formula	symmetry	system	functional	remark	result	measured
rhombohedral TlMo(PO4)3 (01-12)	#148	-	r2SCAN	-	valence band maximum below the vacuum level 7.90 eV	-
triclinic Ca3Zn3Al10Te20	#1	-	r2SCAN	-	atomic volume 31.6 Å³/atom	-
Zr4SeS7	P3m1	-	r2SCAN	-	density ρ 3.78 g/cm³; energy above the convex hull of competing phases 1 meV/atom; cohesive energy 5.58 eV/atom	-
monoclinic BaSr3Ag4 (101)	#6	-	r2SCAN	-	surface energy 0.54 J m⁻²	-
Ag2TiS3	P31m	-	r²SCAN+rVV10	-	bulk modulus 79 GPa	-
monoclinic AlHfF7	#14	-	r²SCAN, harmonic	-	lowest zone-center optical phonon frequency from r2SCAN (imaginary modes shown as negative) 77 cm⁻¹; largest vibrational wavenumber at the Brillouin-zone centre (r2SCAN, LO shift omitted) 750 cm⁻¹; minimum r2SCAN phonon frequency at cell-doubling zone-boundary points (negative if imaginary) 58 cm⁻¹; largest imaginary phonon frequency (r2SCAN, given as negative, 0 if none) 0 cm⁻¹; highest r2SCAN phonon frequency 751 cm⁻¹; avg. phonon freq. (DFT, r2SCAN) 340 cm⁻¹	-
SnV2I6	P-31m	-	r²SCAN+rVV10 (on a learned potential's structures, which DFT didn't relax again where its forces were small, with any size correction from that potential's own relaxations)	-	I vacancy migration barrier along the lowest-energy path 0.87 eV	-
orthorhombic Mn3Ta7O20	#65	-	r2SCAN	the magnetic order is undecided	maximum local magnetic moment 4.12 Bohr magnetons; magnetisation μ0M 0.46 T; magnitude of the spin polarisation of the Fermi-level density of states 93 %; energy of the lowest non-ferromagnetic order relative to the ferromagnetic state 1 meV per magnetic atom	-
monoclinic triiron tetraselenide	#12	-	r2SCAN	-	computed bandgap energy 0.00 eV	band gap = 0 eV (metallic, no gap)
orthorhombic MgAl2SnN4	#31	-	HSE06	-	computed minimum direct band gap 3.61 eV	-
rhombohedral NaHoGe2Te4	#166	-	r²SCAN+rVV10	-	ΔHf -0.74 eV/atom	-
LiCuO2	P-1	-	r²SCAN+U	-	ΔHf -1.24 eV/atom	-
trigonal Li2Pt2Ti2O9	#165	-	r2SCAN	-	rigidity modulus 48 GPa; modulus of elasticity 128 GPa	-
tetragonal Ag2HgSnTe4	#111	-	PBEsol	-	ΔHf -0.08 eV/atom	-
tetragonal LaCo8NiSi4	#140	-	r2SCAN	-	ΔHf -0.41 eV/atom	-
zinc-blende AlAs	F-43m	(110) surface	r²SCAN+rVV10	-	surface energy 0.99 J m⁻²	-